PBE run on NaO3Br (P2_13, No. 198) (remark: doubtful: it includes the strain energy of another functional's geometry) finished: formation energy per atom = -0.53 eV atom⁻¹ [observed: formation enthalpy = -334.1 kJ/mol (298.15 K, National Bureau of Standards evaluation of thermochemical measurements)]
r²SCAN run on Fe7Co4Ni3 (P4/mmm), Cu substituting for Fe (site 3 of 4), 14.3% Cu finished: average DOS within approximately ±0.4 eV of the Fermi level = 0.642 states/eV per atom, spin polarization near the Fermi level = -58.07 %, net magnetic moment of the simulation cell (spin only) = 27.1 μ_B, maximum local spin moment = 3.075 μ_B
PBE+D3(BJ) run on ReSTe (P6_3mc, No. 186), 2D form, 2 ML finished: cleaving energy = 0.71 J m-2
PBE+D3(BJ) run on P4SeS5 (Cm, No. 8) finished: formation energy per atom = -0.12 eV atom⁻¹